* RaMn(CO3)F2 [P63/m]: HSE06 calculated band gap 5.49 eV
* Bi3InBa3 [Cmce]: r2SCAN+rVV10 calculated band gap 0.27 eV
* InAg2AsS4 [P1]: HSE06 calculated band gap 1.53 eV
* BaSiAs3 [P1]: r2SCAN+rVV10 calculated band gap 0.00 eV
* barium triselenide [Cmcm]: HSE06 calculated band gap 0.92 eV [experimental value: BaSe3 (P-421m): band gap 1.6 eV (powder, optical absorption edge)]
* Sc5SbTe4 [I4/m]: HSE06 calculated band gap 0.00 eV
* TlCr(SeO4)2 [P-3]: HSE06 calculated band gap 4.62 eV
* SrCaMgZn [F-43m]: r2SCAN calculated band gap 0.00 eV